First-principles data

| Crystal | Space group | Method | Volume per atom [Å³ per atom] | lab value |
|---|---|---|---|---|
| LaAl2Si2 | P-3m1 | r2SCAN | 21.8 | - |
| tetragonal AcNpN2F | No. 129 | r2SCAN | 16.2 | - |
| hexagonal VCrGaC | No. 187 | r2SCAN | 11.6 | - |
| tetragonal Cs2Rb5O2Br3 | No. 139 | r2SCAN+rVV10 | 35.0 | - |
| orthorhombic RaRe2O6 | No. 65 | r2SCAN | 14.1 | - |
| cubic Sc6Si2C | No. 225 | r2SCAN | 18.7 | - |
| Sr2CdRhO6 | P21/c | r2SCAN | 13.4 | - |
| monoclinic Li2ScOsO6 | No. 14 | r2SCAN | 10.3 | - |
| orthorhombic ZrCoSi3 | No. 65 | r2SCAN | 14.8 | - |
| hexagonal Mg3Ga3Sn | No. 176 | r2SCAN | 20.1 | - |
| rhombohedral Y2CoAl3 | No. 166 | r2SCAN | 19.0 | - |
| Hf2Pd3Pt3 | Pmmm | r2SCAN | 15.9 | - |
| hexagonal Sc4GeC2S | No. 187 | r2SCAN | 16.1 | - |
| orthorhombic Mg2(BO3)F | No. 62 | r2SCAN | 9.7 | volume = 9.69 Å³/atom (diffraction) |
| monoclinic In(SO4)(OH) | No. 15 | r2SCAN | 11.9 | - |
| tetragonal Sr2Pd3Ga4Sn | No. 115 | r2SCAN | 20.9 | - |